Compound	Space group	Case	Functional	Remark	Result	expt.
Ga$_2$In$_2$AsP$_2$Sb	P2	at 2 GPa	PBEsol	-	volume 24.6 Å³ per atom	-
AgPdCuSn	I-4m2	-	MACE-MPA-0 (machine-learned potential)	-	energy of formation -0.17 eV per atom	-
ZnAsInS$_4$	Imma	-	PBEsol	-	bulk modulus 77 GPa	-
Sn$_2$Cu$_2$Sr	C2/m	+2% uniaxial strain along [001]	BLYP	-	density of states within about 0.2 eV of the Fermi level 0.438 states/eV per atom; energy relative to the unstrained cell 1.717 meV/atom; uniaxial stress, positive in tension 1.202 GPa	-
Ca2SiTe4	I-42m	-	WC	-	theoretical band gap 1.33 eV	-
hexagonal GaInO$_3$	P6$_3$/mmc	+1.6% biaxial strain in the (11-20) plane	r²SCAN	-	volume 11.8 Å³ per atom	unstrained GaInO3 (P63/mmc): volume = 11.42 Å³/atom (diffraction)
In3Al3P2Sb4	P3m1	at 3 GPa	HSE06	-	theoretical smallest direct gap 0.291 eV	-
HfZrRu2Bi2	P-4m2	-	SCAN+rVV10	-	density of states within about 0.2 eV of the Fermi level 1.170 states/eV per atom	-
AlIn$_3$N$_3$As	Cm	-	r²SCAN	-	density of states within about 0.2 eV of the Fermi level 0.096 states/eV per atom	-
WZrS$_4$	Cm	-	r2SCAN+D3(BJ)-ATM	-	energy of formation -1.21 eV per atom	-
K$_2$SiCl$_6$	Fm-3m	on the lattice of Rb2SiCl6	HSE06	-	mean distance to the nearest neighbour 2.515 Å; mean distance from the K site to its 12 nearest neighbours 3.558 Å	-
BCl	P42/nmc	at 2 GPa	rVV10	-	theoretical smallest direct gap 2.925 eV	-
InGa3SbAs3	Pm	-	PBEsol	-	elastic Debye temperature 268.8 K	-
Sr3La4O9	R3	-	r²SCAN	-	energy of formation -3.31 eV per atom	-
InSc$_2$YN$_4$	I-4m2	-	PBEsol on HSE06 bands + SOC	-	electron mobility at 300 K (mean over directions) 255.3 cm²/(V s); electron mobility at 300 K (in the basal plane) 348.5 cm²/(V s); electron mobility at 300 K (along c) 68.79 cm²/(V s); electron mobility at 300 K (in the strained plane, on average) 348.5 cm²/(V s); electron mobility at 300 K (normal to the strained plane) 68.79 cm²/(V s); hole mobility at 300 K (mean over directions) 111.2 cm²/(V s)	-
C$_2$ClNO	P-1	at 6 GPa	SCAN+rVV10	-	volume 12.7 Å³ per atom	-
PtCuMoTa	Pmmm	-	optB88-vdW	-	theoretical band gap 0.00 eV	-
InAuPtCa	R3m	-	r²SCAN	-	energy of formation -0.71 eV per atom	-
zinc-blende GaP	F-43m	-	AFQMC	-	volume 20.1 Å³ per atom	volume = 20.24 Å³/atom (diffraction)
Y$_4$GaInSb$_6$	Cm	-	PBEsol	-	volume 33.6 Å³ per atom	-
Hf$_2$ZrS$_2$Se$_4$	C2/m	-	rVV10	-	volume 24.9 Å³ per atom	-
K2NaSb	F-43m	-	MACE-MPA-0 (machine-learned potential)	without LO-TO splitting	top optical phonon 137 cm⁻¹	-
Pb$_2$HgCl$_4$	C2/m	-	vdW-DF2	-	volume 38.4 Å³ per atom	-
CaCdSe2	P4/mmm	-	PBEsol	-	elastic constant C13 31.27 GPa; elastic constant C33 117.0 GPa; elastic constant C44 22.16 GPa; Poisson's ratio (Hill average) 0.283; longitudinal speed of sound in a polycrystal 4.313 km/s; transverse speed of sound in a polycrystal 2.373 km/s	-
BSeCl	Amm2	+2% uniaxial strain along [010]	HISS	-	theoretical smallest direct gap 3.379 eV	-
ZrTiV2S8	C2/m	-	HSE06+D3(BJ)	-	energy of formation -1.38 eV per atom	-
In$_6$Sc$_4$MgCa	C2/m	-	PET-OMAD-S (machine-learned potential)	-	transverse speed of sound in a polycrystal 2.378 km/s; elastic Debye temperature 278.4 K	-
seleninyl fluoride	Pca2$_1$	at 4 GPa	r2SCAN+D3(BJ)	-	volume 13.5 Å³ per atom	SeOF2 (Pca21) at ambient pressure: volume = 16.44 Å³/atom (diffraction)
Ta$_2$ZrHfGe$_2$	I4mm	-	MACE-MPA-0 (machine-learned potential)	-	elastic constant C44 82.90 GPa; Poisson's ratio (Hill average) 0.321	-
MnPd2Pb	Fm-3m	+2.4% biaxial strain in the (001) plane, other dimensions held	r²SCAN	-	mean distance to the nearest neighbour 2.865 Å; shortest distance from Pd to its first shell of neighbours 2.865 Å; longest distance from Pd to its first shell of neighbours 2.865 Å	-
GaAlNAs	R3m	-	PBEsol	-	lowest optical phonon at the zone centre (negative if imaginary) 51.58 cm⁻¹	-
Zn$_2$HgTe$_3$	C2	-	PET-OMat-S (machine-learned potential)	-	volume 28.9 Å³ per atom	-